Computed values

Q: What does DFT (PBEsol) give for the (0001) surface of InGaO3 [R-3] (14.1 Å film)?
A: The E_vac − E_VBM is 6.21 eV.

Q: What does PBE0@PBE give for AsIr2S2Sb (001) [#4] (thickness t = 17.7 Å)?
A: The E_vac − E_VBM is 5.78 eV.

Task: estimate the DFT-LDA result for a sheet of CdNi2Br6 [C2/m] (1 layer).
Answer: E_vac − E_VBM 6.23 eV

Experimentally, the (110) surface of InP (F-43m) has an ionisation energy of 5.85 eV ((110) face, photoemission).
Task: estimate the DFT (PBE) result for zinc-blende InP (110) (thickness t = 10.4 Å).
Answer: E_vac − E_VBM 5.19 eV

Task: estimate the DFT-LDA result for polar orthorhombic HfO2 (100) [#29] (thickness t = 7.9 Å).
Answer: E_vac − E_VBM 7.25 eV

Task: estimate the HSE06@PBE result for AlAs3GaIn (11-20) [#156] (thickness t = 4.2 Å).
Answer: E_vac − E_VBM 5.75 eV

Measurements on O2Si (amorphous) find an ionisation energy of 9.4 eV.
Task: estimate the PBEsol+D3(BJ) result for the (110) surface of orthorhombic tridymite (O2Si) [#20] (thickness t = 4.4 Å).
Answer: E_vac − E_VBM 8.35 eV

Task: estimate the DFT (PBEsol) result for ClKO3 phase II (11-20) [#160] (thickness t = 8.6 Å).
Answer: E_vac − E_VBM 6.45 eV

Q: What does PW91 give for substitutional S on the Se site in a sheet of Sb2SeTe2 (1 out of 7) (remark: doubtful)?
A: The E_vac − E_VBM is 5.10 eV.

Task: estimate the revPBE+D3(BJ) result for GeMgN2 (11-20) [#156] (thickness t = 4.8 Å).
Answer: E_vac − E_VBM 4.85 eV

When F2Sr (Fm-3m) is measured, the ionisation energy is 10.96 eV (printed as work function, Fermi energy plus half the gap).
Task: estimate the DFT (PBE) result for cubic F2Sr (111) [#225] (thickness t = 10.1 Å).
Answer: E_vac − E_VBM 7.67 eV

Q: What does HSE06@PBE give for the (110) surface of rock-salt TlBr [Fm-3m] (9.3 Å film)?
A: The E_vac − E_VBM is 5.94 eV.

Q: What does optB88-vdW give for a nanosheet of AlAs2Br2Nb [#6] (2L) (remark: doubtful)?
A: The E_vac − E_VBM is 5.56 eV.

Experiment gives GeSe (orthorhombic (GeS-type, Pnma)) an ionisation energy of 5.47 eV (photoemission).
Task: estimate the r2SCAN meta-GGA result for a nanosheet of α-GeSe (3L).
Answer: E_vac − E_VBM 4.69 eV

Task: estimate the WC result for Ruddlesden-Popper O4Sr2Ti (001) [#139] (thickness t = 6.3 Å).
Answer: E_vac − E_VBM 3.50 eV

Task: estimate the DFT (PBE) result for ordered Mg0.5Zn0.5O (11-20) [#156] (thickness t = 4.9 Å).
Answer: E_vac − E_VBM 5.35 eV

Q: What does DFT (PBEsol) give for Pt3Se4Te2 (010) [#12] (thickness t = 3.9 Å)?
A: The E_vac − E_VBM is 5.10 eV.

Task: estimate the DFT (PBEsol) result for the (010) surface of gamma-Y2Si2O7 [P21/c] (10.8 Å film).
Answer: E_vac − E_VBM 6.51 eV

Task: estimate the DFT-LDA result for ordered Si0.5Ge0.25Sn0.25 (11-20) [#156] (H-terminated 4.1 Å slab).
Answer: E_vac − E_VBM 5.60 eV

Task: estimate the PBE+D3(BJ) result for a nanosheet of Al5InSe3Te3 (remark: doubtful).
Answer: E_vac − E_VBM 5.05 eV

Q: What does HSE06@PBE give for Al2Ga2N3P (110) [#42] (thickness t = 7.2 Å)?
A: The E_vac − E_VBM is 4.91 eV.

Task: estimate the revPBE+D3(BJ) result for Ag2BrCl3Li2 (11-20) [#160] (thickness t = 5.7 Å).
Answer: E_vac − E_VBM 5.38 eV

Task: estimate the PBE+D3(BJ) result for a nanosheet of S4SnZr [#10] (3L).
Answer: E_vac − E_VBM 6.55 eV

Task: estimate the PBE0@PBE result for the (110) surface of In2TeS [Pmn21] (7.8 Å film).
Answer: E_vac − E_VBM 6.10 eV